DFT-HSE06 predicts that cadmium metastannate (CdSnO3) (No. 161) has a theoretical electronic band gap of 2.50 eV. Measurements on CdSnO3 (Pnma) find a band gap of 3.0 eV (powder).
DFT-r2SCAN predicts that CoY6O12 (No. 148) (at the lattice parameters of Sc6CoO12) has a theoretical electronic band gap of 0.00 eV.
TASK predicts that MgCsRbBr2Cl2 (No. 107) has a theoretical electronic band gap of 7.15 eV.
DFT-r2SCAN gives Al2GaP3 (No. 44) a theoretical electronic band gap of 1.92 eV.
HSE03 gives ScLi2RbSb2 (No. 164) a theoretical electronic band gap of 0.84 eV.
r2SCAN+D3(BJ) predicts that HfTi4S3Se7 (P3m1) (on the lattice of HfSn4S3Se7) has a theoretical electronic band gap of 0.21 eV.
HISS predicts that zinc(II) oxide (ZnO) has a theoretical electronic band gap of 3.45 eV. When ZnO (P63mc) is measured, the band gap is 3.35 eV (300 K).
DFT (LDA) gives HfSnS2Se2 (Cm) (-1.5% uniaxial strain along [001]) a theoretical electronic band gap of 0.00 eV.
B3LYP predicts that Mg3BeTe3S (No. 8) has a theoretical electronic band gap of 3.40 eV.
PBEsol0 predicts that V2BiScO8 (No. 119) has a theoretical electronic band gap of 4.14 eV.
DFT-HSE06 gives Ag2CaS2 (No. 164) a theoretical electronic band gap of 1.87 eV.
DFT-HSE06 gives SrCaGe (No. 216) a theoretical electronic band gap of 0.93 eV.
DFT-r2SCAN gives Mo3CrNb2 (No. 166) a theoretical electronic band gap of 0.00 eV.
HISS gives Ti4Ag (No. 139) (applied [100]–[001] shear of +4.5%) a theoretical electronic band gap of 0.00 eV.
DFT-HSE06 predicts that NbHfN2 (No. 51) has a theoretical electronic band gap of 0.00 eV.
GW (G0W0@r2SCAN) gives ordered Mg0.5Zn0.5O (No. 115) (pressure: 4.5 GPa) a theoretical electronic band gap of 4.27 eV. When Mg0.5Zn0.5O (alloy) is measured, the band gap is 4.5 eV (film, metastable solid solution).
N12 gives PtS2Cl6 (P-1) (at 8 GPa) a theoretical electronic band gap of 1.59 eV.
DFT-PBEsol gives ordered Sc0.25In0.375Ga0.375N (No. 156) a theoretical electronic band gap of 0.60 eV.
evGW0@r2SCAN predicts that Ga8NP7 (P-4m2) has a theoretical electronic band gap of 1.38 eV.
DFT-HSE06 predicts that Ba4BiTe2I (I4/mmm) has a theoretical electronic band gap of 1.11 eV.
DFT-HSE06 gives stannite HgCu2GeS4 (No. 121) a theoretical electronic band gap of 1.13 eV. As measured, HgCu2GeS4 (high-temperature orthorhombic, Pmn21) has a band gap of 1.6 eV.
DFT-HSE06 predicts that Zn2Au2Sr (No. 69) has a theoretical electronic band gap of 0.00 eV.
DFT-r2SCAN predicts that ordered In0.2Ga0.8Sb0.2P0.8 (No. 8) has a theoretical electronic band gap of 0.97 eV.
DFT-r2SCAN predicts that Mg2Cd2HgS5 (Imm2) has a theoretical electronic band gap of 1.94 eV.